DFT results

crystal & symmetry & system & expt. & method & theoretical band-gap energy [eV] \\
\hline
Zn3MgO4 & P3m1, #156 & (11-20) slab, slab thickness = 4.9 Å & Mg0.25Zn0.75O (alloy, wurtzite, P63mc): band gap = 3.8 eV (film, 300 K, optical absorption) & HSE06@PBE & 3.6 \\